First-principles data

* orthorhombic hafnium palladium phosphide (Hf2PdP) (Cmcm, No. 63): r2SCAN volume 19 Å³/atom
* Ti2Sn (P63/mmc), +2.4% biaxial strain in the (10-10) plane: r2SCAN volume 19 Å³/atom; vs lab value: unstrained Ti2Sn (P63/mmc): volume = 17.81 Å³/atom (diffraction)
* V2B (I4/mcm), at 10 GPa: PET-OMAD-S (machine-learned potential) volume 10 Å³/atom
* Mg12Ag2AlGa (Cmmm): PBEsol volume 20 Å³/atom
* ZnSc2GeN4 (I-42m): N12 volume 13 Å³/atom
* rhombohedral chromium tungsten nitride (CrWN2) (R3m, No. 160), ferromagnetic alignment: PBEsol volume 9 Å³/atom
* monoclinic Sr-Rh-Zn compound Sr2RhZn (P2_1/m, No. 11): r2SCAN volume 28 Å³/atom
* Ga4Al3NAs6 (R3m): SevenNet-l3i5+D3(BJ) (machine-learned potential) volume 21 Å³/atom